Computed values

With DD-RSH-CAM, we obtain for tetragonal Cs2O8IBr in No. 119 ((001) biaxial strain, ε_∥ = +1.5%, ε_⊥ = 0) a calculated minimum direct band gap of 8.248 eV.
With DFT (r2SCAN), we obtain for ScRhNiZn in F-43m an enthalpy of formation of -0.62 eV atom⁻¹.
With SevenNet-0 (machine-learned potential), we obtain for tetragonal LaIrAl3 in No. 107 (with the lattice vectors of LaIrGa3) a minimum optical phonon frequency ω_min at the Γ point (imaginary modes negative) of 62.20 cm⁻¹.
With DFT (r2SCAN), we obtain for monoclinic Al5NAs2PSb in No. 8 a mean atomic volume of 20.3 Å³/atom.
Calculations on Cs2AuCdI in P4/nmm (at 4 GPa) with PET-OMat-S (machine-learned potential) (remark: without LO-TO splitting) yield an ω_max(Γ) of 116 cm⁻¹.
Calculations on L12 TiIr3 in No. 221 ((001) biaxial strain, ε_∥ = +2%, ε_⊥ = 0) with hybrid DFT (HSE06) (remark: without LO-TO splitting) yield an ω_max(Γ) of 183 cm⁻¹.
With DFT (PBEsol), we obtain for monoclinic Sr2CrNbO6 in No. 12 (uniaxial strain ε = +1% along [010]) (remark: not the ground state) a maximum spin magnetic moment on a single atom of 2.343 μ_B, an E_strain of 0.923 meV per atom and a uniaxial stress (tension positive) of 2.474 GPa.
Calculations on Sc2ZnSnO6 in R3 (+2% uniaxial strain along [0001]) with DFT (r2SCAN) yield an average strain perpendicular to the loading direction of -0.464 %.
With DFT (r2SCAN), we obtain for rhombohedral ZnGa4P4S in No. 160 (+1.5% (11-20) biaxial strain) a mean atomic volume of 20.6 Å³/atom.
With WC, we obtain for cubic MgRhNiIn in No. 216 an enthalpy of formation of -0.33 eV atom⁻¹.
With mBJ, we obtain for rhombohedral Na2TaBiO6 in No. 146 ((10-10) biaxial strain, ε_∥ = +1.6%, ε_⊥ = 0) a calculated bandgap of 2.05 eV.
Calculations on tetragonal TiMo5Ir2 in No. 115 with DFT (PBEsol) yield a calculated bandgap of 0.00 eV.
With hybrid DFT (HSE06), we obtain for rhombohedral Sc2In2Ga3N7 in No. 160 a calculated minimum direct band gap of 2.179 eV.
With rVV10, we obtain for rhombohedral Pt3TeSe5 in No. 146 a mean atomic volume of 22.6 Å³/atom.
Calculations on rhombohedral TlRhF6 in No. 148 with rev-vdW-DF2 yield a calculated minimum direct band gap of 0.476 eV.
With DFT (r2SCAN), we obtain for tetragonal TiNbMn2 in No. 123 a calculated bandgap of 0.00 eV.
Calculations on monoclinic InGa3As2SbP in No. 6 with DFT (r2SCAN) yield a mean atomic volume of 25.0 Å³/atom.
Calculations on monoclinic InSbS4 in No. 10 (uniaxial strain ε = -1% along [010]) with HSE06+D3 yield a minimum optical phonon frequency ω_min at the Γ point (imaginary modes negative) of 72.97 cm⁻¹.
With optB86b-vdW, we obtain for tetragonal MgGa2SnAs4 in No. 121 an enthalpy of formation of -0.29 eV atom⁻¹.
Calculations on Nb10PbSi in C2/m with BLYP (remark: doubtful: it includes the strain energy of another functional's geometry) yield an enthalpy of formation of 0.09 eV atom⁻¹.
Calculations on orthorhombic Fr4BiAsP4 in No. 42 with DFT (PBEsol) yield an enthalpy of formation of -0.33 eV atom⁻¹.
Calculations on tetragonal LaGa3Al in No. 107 with DFT (PBEsol) yield a mean atomic volume of 20.2 Å³/atom.
With DFT (r2SCAN), we obtain for rhombohedral ZnBi2ZrO6 in No. 146 (remark: doubtful: two programs disagree under PBEsol) a cell length c of 14.42 Å.
Calculations on cubic RhPtAs in No. 216 with PET-OMat-S (machine-learned potential) yield an enthalpy of formation of -0.29 eV atom⁻¹.
Calculations on tetragonal LaAuGa2Al4 in No. 123 with DFT (PBEsol) yield a minimum optical phonon frequency ω_min at the Γ point (imaginary modes negative) of 66.96 cm⁻¹, an ab-plane electron-phonon resistivity at 300 K of 25.95 μΩ cm, a c-axis electron-phonon resistivity at 300 K of 37.99 μΩ cm, an electron-phonon mass enhancement parameter λ of 0.330 and an electronic mean free path at T = 300 K of 9.854 nm.
With PET-OMat-S+D3(BJ) (machine-learned potential), we obtain for orthorhombic BaCaO2 in No. 51 (remark: doubtful: the cell and its end members may not have kept one structure) an energy relative to the composition-weighted average of BaO and CaO in their P63/mmc forms of 187.4 meV per atom.
Calculations on bct Si in No. 139 (uniaxial strain ε = -0.75% along [001]) with WC yield a mean atomic volume of 21.4 Å³/atom. When unstrained Si (Fd-3m) is measured, the volume is 20.02 Å³/atom (diffraction).
Calculations on triclinic Y2AlInI8 in No. 2 with rVV10 yield a reciprocal of the direction-averaged inverse hole effective mass of 0.427 m0, a polycrystalline shear modulus in the Voigt-Reuss-Hill approximation of 7.52 GPa, a Young's modulus (Voigt–Reuss–Hill average) of 19.21 GPa, a highest zone-center phonon frequency of the computed cell of 176.2 cm⁻¹, an energy relative to the composition-weighted average of YAlI4 and YInI4 in their C2/m forms of 1.932 meV per atom and a ν_VRH of 0.277.
Calculations on orthorhombic ZnCdBr4 in No. 17 with optB88-vdW yield a mean atomic volume of 31.4 Å³/atom.
Calculations on rhombohedral Sr2PtCu in No. 160 (with the lattice vectors of Sr2NiCu) with MACE-MPA-0 (machine-learned potential) (remark: without LO-TO splitting) yield an ω_max(Γ) of 213 cm⁻¹.
With PBEsol+D3, we obtain for monoclinic Ga2PSb in No. 8 (remark: doubtful: it includes the strain energy of another functional's geometry) an enthalpy of formation of -0.22 eV atom⁻¹.
With DFT (r2SCAN), we obtain for rhombohedral Mg4CdTe5 in No. 160 a calculated density of 4.130 g/cm^3, a mean NN distance of 2.803 Å, an a of 4.587 Å, a cell length c of 56.10 Å and a Te-site bond length averaged over the 4 nearest neighbours of 2.808 Å.